## Fe₅Al₈ (space group I-43m)
r2SCAN+DMFT at 600 K with a fixed double counting, paramagnetic results
band gap of the paramagnetic state from DMFT: 0.0 eV
largest unscreened (instantaneous) local moment along one axis within DMFT: 1.98 μ_B
long-time local moment from DMFT: 1.18 μ_B

## YRh₂Si₂ (space group I4/mmm)
r2SCAN results
volume: 16.2 Å³ per atom

## FeCo3Ni3 (space group I4mm)
r2SCAN results
ρ: 9.00 g/cm3
energy relative to competing phases: 52 meV/atom
cohesive energy: 4.69 eV per atom
DOS at E_F: 0.73 per eV per atom

## Pr₃Re₂N₆ (space group I4/mmm)
r2SCAN results
ω_log (r2SCAN): 10.7 meV
λ_L (clean limit, r2SCAN): 71 nm
coherence length ξ of the defect-free superconductor calculated with the r2SCAN functional: 17 nm
r2SCAN superconducting gap anisotropy on the Fermi surface: 65 %
r2SCAN-calculated λ × mean-squared phonon energy: 940 meV²

## NaFeF₃ (space group Cmcm), start: HSE06
G0W0@HSE06 results
bandgap from single-shot GW on top of HSE06: 5.88 eV
G0W0/HSE06 lowest spin-allowed direct bandgap: 6.23 eV
CBM spin splitting ΔE_CBM (G₀W₀/HSE06): 0.00 eV
exchange splitting of the valence band maximum from G0W0 on top of HSE06: 0.00 eV

## ZnRh2O4 (space group Fd-3m), (211) surface
r2SCAN results
remark: may be polar
E_surf: 1.90 J/m^2

## Nd₃Ni₂Al₅ (space group P4/mbm)
r2SCAN results
volume: 20.0 Å³ per atom

## SrPd₂P₂ (space group P4/mmm)
r2SCAN results
volume: 17.9 Å³ per atom
experiment: SrPd2P2 (I4/mmm): volume = 17.48 Å³/atom (diffraction)